SnGe in P6$_3$mc / GFN1-xTB (tight binding) / mean atomic volume 28.3 Å³/atom
Pb8TeSSe6 in P2/m, monoclinic / PBEsol (remark: doubtful: it relaxed to a cell whose proportions differ from the given one's by over 8%) / mean atomic volume 28.6 Å³/atom
CdHgZnS$_3$ in P3m1 / PET-MAD-S 1.6 (machine-learned potential) / mean atomic volume 23.6 Å³/atom
antiperovskite Sm$_3$InN / PBE / mean atomic volume 25.1 Å³/atom [measured: volume 23.64 Å³/atom (diffraction)]
Mg$_2$PbP$_2$ in P$\bar{4}$m2 / r²SCAN / mean atomic volume 22.0 Å³/atom
PdTe2 in C2/m / SevenNet-l3i5 (machine-learned potential) / mean atomic volume 25.3 Å³/atom [measured: PdTe2 (P-3m1): volume 23.90 Å³/atom (113 K, diffraction)]
InGaSb$_2$ in P3m1 / PET-OMat-S (machine-learned potential) / mean atomic volume 33.4 Å³/atom
W$_3$MoRu$_2$ in Amm2 / r²SCAN / mean atomic volume 15.2 Å³/atom
Ge$_3$Si$_5$ in Cm / PBE / mean atomic volume 22.8 Å³/atom
gray selenium (Se) / PBE+D3(BJ) / mean atomic volume 24.2 Å³/atom [measured: volume 27.26 Å³/atom (diffraction)]
BaCaLi$_2$Zn$_2$ in Amm2 / SevenNet-0 (machine-learned potential) / mean atomic volume 26.0 Å³/atom
SiGe3S8 in C2 / PET-OMat-S (machine-learned potential) / mean atomic volume 24.6 Å³/atom